Calculated properties

Q: What does DFT (LDA) give for wurtzite cadmium telluride?
A: The cell volume per atom is 33.2 Å³ per atom.
In the lab, CdTe (F-43m) shows a volume of 34.01 Å³/atom (diffraction).

Q: What does PET-OMat-S (machine-learned potential) give for Nb2AsC MAX phase in P63/mmc?
A: The cell volume per atom is 14.6 Å³ per atom.

Task: estimate the DFT-PBE result for antifluorite lithium selenide (+2% axial strain in the [111] direction).
Answer: cell volume per atom 18.4 Å³ per atom
Measurements on unstrained Li2Se (Fm-3m) find a volume of 18.05 Å³/atom (diffraction).

Task: estimate the optB88-vdW result for B₂NP in P4̄m2.
Answer: cell volume per atom 8.9 Å³ per atom